Simulation summary

orthorhombic Si$_{2}$CSn (Pmn2$_{1}$); MACE-MPA-0 (machine-learned potential); volume: 18 Å³/atom
cubic vanadium metal (Im$\bar{3}$m); GGA-PBEsol; volume: 13 Å³/atom; vs experiment: volume 13.78 Å³/atom (diffraction)
tetragonal WMoCaSrO$_{8}$ (I$\bar{4}$); GGA-PBE; volume: 14 Å³/atom
orthorhombic TiHfZr$_{2}$Pb$_{4}$O$_{12}$ (Amm2); GGA-PBE; volume: 14 Å³/atom
cubic Cd$_{2}$SrBa (Fm$\bar{3}$m); PET-OMAD-S (machine-learned potential); volume: 34 Å³/atom
Hf3Zr3CN5 (P31m); PET-MAD-S 1.6 (machine-learned potential); volume: 12 Å³/atom
NiFe (Pmmn); MEAM (force field); volume: 11 Å³/atom; vs experiment: NiFe (P4/mmm): volume 11.49 Å³/atom (diffraction)
monoclinic Bi$_{2}$Sb$_{2}$S$_{3}$Te$_{2}$Se (Cm); SevenNet-l3i5+D3(BJ) (machine-learned potential); volume: 27 Å³/atom
orthorhombic lanthanum gallium oxide (Imma); r²SCAN+D3(BJ); volume: 12 Å³/atom; vs experiment: LaGaO3 (Pnma): volume 11.74 Å³/atom (diffraction)
tetragonal ThHfSi$_{2}$O$_{8}$ (I$\bar{4}$m2); GGA-PBEsol; volume: 12 Å³/atom
tetragonal AlGa$_{4}$P$_{5}$ (I$\bar{4}$); PET-OMAD-S (machine-learned potential); volume: 20 Å³/atom
rhombohedral PbSi$_{9}$ (R3m); MACE-MPA-0 (machine-learned potential); volume: 22 Å³/atom
monoclinic CSi$_{4}$ (C2/m); GGA-PBE; volume: 14 Å³/atom
cubic GaIn$_{3}$Sb$_{4}$ (P$\bar{4}$3m); GGA-PBE; volume: 35 Å³/atom
Ag (R-3m); GGA-PBEsol; volume: 17 Å³/atom; vs experiment: Ag (Fm-3m): volume 17.05 Å³/atom (293 K, diffraction)
orthorhombic Nb$_{2}$Hf$_{4}$TiTaSi$_{8}$ (Cmmm); PET-OMAD-S (machine-learned potential); volume: 16 Å³/atom
cubic InNb$_{3}$ (Pm$\bar{3}$n); GGA-PBEsol; volume: 18 Å³/atom; vs experiment: volume 18.64 Å³/atom (diffraction)
orthorhombic Ta$_{3}$HfSi$_{4}$ (Pmm2); PET-OMat-S (machine-learned potential); volume: 17 Å³/atom
trigonal In$_{2}$Ag (P$\bar{3}$m1); GGA-PBE; volume: 23 Å³/atom; vs experiment: In2Ag (I4/mcm): volume 22.17 Å³/atom (diffraction)
monoclinic magnesium metastannate (Cm); rigid-ion Morse (force field); volume: 11 Å³/atom
tetragonal Pd$_{4}$CaBaAs$_{4}$ (I4/mmm); GGA-PBEsol; volume: 20 Å³/atom
Pd2Au (Cmcm); GGA-PBEsol; volume: 15 Å³/atom
orthorhombic MoWTa (Fmm2); PET-OMat-S (machine-learned potential); volume: 17 Å³/atom
rhombohedral Sn$_{6}$Cu$_{3}$Au$_{2}$Pd (R3); r²SCAN; volume: 20 Å³/atom
tetragonal Sn$_{2}$PdNiZr$_{2}$ (P$\bar{4}$m2); PET-OMat-S (machine-learned potential); volume: 21 Å³/atom
monoclinic Al$_{3}$NPSb (Cm); GGA-PBEsol; volume: 18 Å³/atom
Hf2Zr2Nb2C3N3 (Pm); PET-OMat-S (machine-learned potential); volume: 12 Å³/atom
orthorhombic lanthanum indium oxide (Pnma); GGA-PBEsol; volume: 14 Å³/atom; vs experiment: volume 13.97 Å³/atom (295 K, diffraction)
tetragonal HgZn$_{3}$Na$_{4}$As$_{4}$ (I$\bar{4}$2m); r²SCAN; volume: 21 Å³/atom
AlPb (C2/m); MACE-MPA-0 (machine-learned potential); volume: 25 Å³/atom
hexagonal Ag$_{5}$Eu (P6/mmm); MACE-MPA-0 (machine-learned potential); volume: 22 Å³/atom; vs experiment: volume 21.17 Å³/atom (diffraction)
orthorhombic In$_{4}$P$_{3}$As (Amm2); GGA-PBE; volume: 27 Å³/atom